{"compound": "orthorhombic Pb7S5SeTe", "space_group": "No. 44", "system": "phosphorus at the sulfur position (site 5 of 5), 20% P", "method": "HSE06", "computed widest DOS gap near the Fermi level EF [eV]": 0.359, "computed E_gap (HOMO-LUMO) [eV]": 0.000}
{"compound": "NaAuO2", "space_group": "Cmcm", "system": "Co substituting for Au, 1 in 8", "method": "DD-RSH-CAM", "computed widest DOS gap near the Fermi level EF [eV]": 4.476, "computed E_gap (HOMO-LUMO) [eV]": 4.476, "net spin magnetic moment per cell [Bohr magnetons]": 2, "highest spin magnetic moment among all atomic sites [Bohr magnetons]": 2.099}
{"compound": "trigonal BaMnWO6", "space_group": "No. 149", "method": "HSE06", "computed widest DOS gap near the Fermi level EF [eV]": 3.727, "computed E_gap (HOMO-LUMO) [eV]": 3.727, "highest spin magnetic moment among all atomic sites [Bohr magnetons]": 2.766}
{"compound": "triclinic CdHg2ZnTe4", "space_group": "No. 1", "system": "neutral antisite cadmium on the mercury sublattice (site 1 of 2), 32-atom cell", "method": "M06-SX", "computed widest DOS gap near the Fermi level EF [eV]": 1.079, "computed E_gap (HOMO-LUMO) [eV]": 1.079}
{"compound": "RbBr4", "space_group": "P1", "system": "Ba substituting for Rb (9-fold site), 1 in 6", "method": "B1WC", "remark": "doubtful", "computed widest DOS gap near the Fermi level EF [eV]": 1.147}
{"compound": "triclinic Pb2STe", "space_group": "No. 2", "system": "tin at the lead position (next to 4 S and 2 Te), 1 in 16", "method": "r2SCAN", "computed widest DOS gap near the Fermi level EF [eV]": 0.811, "computed E_gap (HOMO-LUMO) [eV]": 0.811}
{"compound": "tetragonal Ba2Lu2O5", "space_group": "No. 123", "system": "nitrogen at the oxygen position (6-fold site), 1 in 20", "method": "PBEsol", "computed widest DOS gap near the Fermi level EF [eV]": 2.014, "computed E_gap (HOMO-LUMO) [eV]": 0.000}
{"compound": "monoclinic Ga2Al2PAs3", "space_group": "No. 8", "system": "boron at the gallium position (site 1 of 3), 12.5% B", "method": "TASK", "computed widest DOS gap near the Fermi level EF [eV]": 1.994, "computed E_gap (HOMO-LUMO) [eV]": 1.994}
{"compound": "TeO3", "space_group": "R-3c", "system": "Ta substituting for Te, 12.5% Ta", "method": "HSE06", "computed widest DOS gap near the Fermi level EF [eV]": 2.870, "computed E_gap (HOMO-LUMO) [eV]": 0.000, "net spin magnetic moment per cell [Bohr magnetons]": 1, "highest spin magnetic moment among all atomic sites [Bohr magnetons]": 0.068, "experiment": "undoped TeO3 (VF3-type rhombohedral (phase I, beta-TeO3), R-3c): band gap = 3.25 eV (powder)"}
{"compound": "trigonal Sn2Sb2STe4", "space_group": "No. 164", "method": "TPSSh", "computed widest DOS gap near the Fermi level EF [eV]": 0.449, "computed E_gap (HOMO-LUMO) [eV]": 0.449}
{"compound": "monoclinic La2TaNbO8", "space_group": "No. 3", "system": "zirconium at the lanthanum position (site 1 of 2), 1 in 4", "method": "HSE06", "computed widest DOS gap near the Fermi level EF [eV]": 3.081, "computed E_gap (HOMO-LUMO) [eV]": 1.526, "net spin magnetic moment per cell [Bohr magnetons]": 1, "highest spin magnetic moment among all atomic sites [Bohr magnetons]": 0.744}
{"compound": "monoclinic Na2TlFeO4", "space_group": "No. 10", "system": "tin at the thallium position, 1 in 4", "method": "HSE06", "remark": "doubtful: the run may have ended in a false, metastable or unconverged electronic or spin state", "computed widest DOS gap near the Fermi level EF [eV]": 2.334, "computed E_gap (HOMO-LUMO) [eV]": 0.000, "net spin magnetic moment per cell [Bohr magnetons]": 0.000, "highest spin magnetic moment among all atomic sites [Bohr magnetons]": 4.106}
{"compound": "cubic PdTl2Cl6", "space_group": "No. 225", "method": "PBE0", "computed widest DOS gap near the Fermi level EF [eV]": 2.960, "computed E_gap (HOMO-LUMO) [eV]": 2.960}
{"compound": "orthorhombic PdCuGaO4", "space_group": "No. 74", "system": "neutral vacant gallium site, 28-atom cell", "method": "r2SCAN-L", "computed widest DOS gap near the Fermi level EF [eV]": 0.256, "computed E_gap (HOMO-LUMO) [eV]": 0.000}
{"compound": "wurtzite-derived Mg2PN3", "system": "manganese at the magnesium position, 1 in 16", "method": "RS-DDH", "computed widest DOS gap near the Fermi level EF [eV]": 5.132, "computed E_gap (HOMO-LUMO) [eV]": 5.132, "net spin magnetic moment per cell [Bohr magnetons]": 5, "highest spin magnetic moment among all atomic sites [Bohr magnetons]": 4.223, "experiment": "undoped Mg2PN3 (Cmc21): band gap = 5.0 eV (powder, diffuse reflectance)"}
{"compound": "monoclinic Sn4PtS8Se2", "space_group": "No. 8", "system": "antimony at the selenium position (site 2 of 2), 1 in 4", "method": "HSE06+D3(BJ)", "computed widest DOS gap near the Fermi level EF [eV]": 0.533, "computed E_gap (HOMO-LUMO) [eV]": 0.000}
{"compound": "trigonal Ga2AlN3", "space_group": "No. 157", "system": "neutral vacant gallium site (site 2 of 2), 36-atom cell", "method": "r2SCAN", "computed widest DOS gap near the Fermi level EF [eV]": 1.948, "computed E_gap (HOMO-LUMO) [eV]": 0.375, "experiment": "Ga2AlN3 (alloy, P63mc): band gap = 4.09 eV (film, photoluminescence peak)"}
{"compound": "monoclinic Cd2ZnSeTe2", "space_group": "No. 8", "system": "phosphorus at the selenium position, 1 in 6", "method": "SCAN+rVV10", "computed widest DOS gap near the Fermi level EF [eV]": 1.043, "computed E_gap (HOMO-LUMO) [eV]": 0.000}
{"compound": "monoclinic HfV2O6", "space_group": "No. 12", "system": "antimony at the vanadium position, 1 in 6", "method": "r2SCAN+rVV10", "remark": "doubtful", "computed widest DOS gap near the Fermi level EF [eV]": 0.997}
{"compound": "tetragonal BeInAlSe4", "space_group": "No. 82", "method": "RS-DDH", "computed widest DOS gap near the Fermi level EF [eV]": 2.718, "computed E_gap (HOMO-LUMO) [eV]": 2.718}
{"compound": "Mg2PdO4", "space_group": "Imma", "method": "PBEsol", "computed widest DOS gap near the Fermi level EF [eV]": 0.690, "computed E_gap (HOMO-LUMO) [eV]": 0.690}
{"compound": "hexagonal silver(I) carbonate", "space_group": "No. 174", "system": "germanium at the carbon position (site 3 of 3), 1 in 6", "method": "HSE06", "remark": "doubtful: it relaxed to a cell whose proportions differ from the given one's by over 8%", "computed widest DOS gap near the Fermi level EF [eV]": 1.799, "computed E_gap (HOMO-LUMO) [eV]": 1.799, "experiment": "undoped Ag2CO3 (monoclinic, P21/m): band gap = 2.5 eV"}
{"compound": "Cd3Hg3SeTe5", "space_group": "P3m1", "system": "neutral Se interstitial, 36-atom cell", "method": "PBEsol0", "computed widest DOS gap near the Fermi level EF [eV]": 1.511, "computed E_gap (HOMO-LUMO) [eV]": 1.511}
{"compound": "rhombohedral GaAl3P3Sb", "space_group": "No. 160", "method": "B3LYP", "computed widest DOS gap near the Fermi level EF [eV]": 1.854, "computed E_gap (HOMO-LUMO) [eV]": 1.854, "Hill-averaged shear modulus GH [GPa]": 47.59, "VRH-averaged elastic modulus E [GPa]": 116.8, "single-crystal elastic constant C11 [GPa]": 140.9, "single-crystal elastic constant C12 [GPa]": 39.65}
{"compound": "Ga3AlP4", "space_group": "P3m1", "system": "Ni substituting for Al (site 1 of 2), 1 in 6", "method": "B1WC", "remark": "doubtful: the moment doesn't fit the electron count, so bands are partly filled on this k-mesh", "computed widest DOS gap near the Fermi level EF [eV]": 0.702, "computed E_gap (HOMO-LUMO) [eV]": 0.000, "net spin magnetic moment per cell [Bohr magnetons]": 1.501, "highest spin magnetic moment among all atomic sites [Bohr magnetons]": 1.007}
{"compound": "orthorhombic cobalt orthotitanate", "space_group": "No. 74", "method": "HSE12s", "remark": "not the ground state", "computed widest DOS gap near the Fermi level EF [eV]": 2.957, "computed E_gap (HOMO-LUMO) [eV]": 2.957, "highest spin magnetic moment among all atomic sites [Bohr magnetons]": 2.748, "experiment": "Co2TiO4 (alloy, Fd-3m): ordered moment = 2.11 μB (for Co, 1.6 K, neutron powder diffraction)"}
{"compound": "RbLaTl2I6", "space_group": "R3", "system": "Pb substituting for Tl (site 1 of 2), 1 in 6", "method": "DD-RSH-CAM", "computed widest DOS gap near the Fermi level EF [eV]": 2.620, "computed E_gap (HOMO-LUMO) [eV]": 1.654, "net spin magnetic moment per cell [Bohr magnetons]": 1, "highest spin magnetic moment among all atomic sites [Bohr magnetons]": 0.385}
{"compound": "triclinic Pb8S4Se3Te", "space_group": "No. 2", "method": "BEEF-vdW", "computed widest DOS gap near the Fermi level EF [eV]": 0.566, "computed E_gap (HOMO-LUMO) [eV]": 0.566}
{"compound": "trigonal Sc2InAl3N6", "space_group": "No. 164", "system": "neutral native nitrogen interstitial, 48-atom cell", "method": "HSE06", "computed widest DOS gap near the Fermi level EF [eV]": 1.506, "computed E_gap (HOMO-LUMO) [eV]": 0.000, "net spin magnetic moment per cell [Bohr magnetons]": 1, "highest spin magnetic moment among all atomic sites [Bohr magnetons]": 0.249}
{"compound": "tetragonal NaAgIn2Te4", "space_group": "No. 82", "system": "potassium at the sodium position, 1 in 4", "method": "DD-PBE0", "computed widest DOS gap near the Fermi level EF [eV]": 1.305, "computed E_gap (HOMO-LUMO) [eV]": 1.305}
{"compound": "Rb4AuI2Cl", "space_group": "P2/m", "method": "LMBJ", "computed widest DOS gap near the Fermi level EF [eV]": 3.921, "computed E_gap (HOMO-LUMO) [eV]": 3.921}
{"compound": "tetragonal CsCoC4O4", "space_group": "No. 82", "system": "neutral vacant cobalt site, 40-atom cell", "method": "DD-PBE0", "computed widest DOS gap near the Fermi level EF [eV]": 3.671, "computed E_gap (HOMO-LUMO) [eV]": 2.630, "net spin magnetic moment per cell [Bohr magnetons]": 1, "highest spin magnetic moment among all atomic sites [Bohr magnetons]": 0.041}